Simulation summary

wurtzite aluminum antimonide; LDA (remark: without LO-TO splitting); highest zone-center phonon 326 cm⁻¹; vs observed: AlSb (F-43m): highest zone-centre phonon = 319 cm⁻¹ (infrared reststrahlen reflectivity)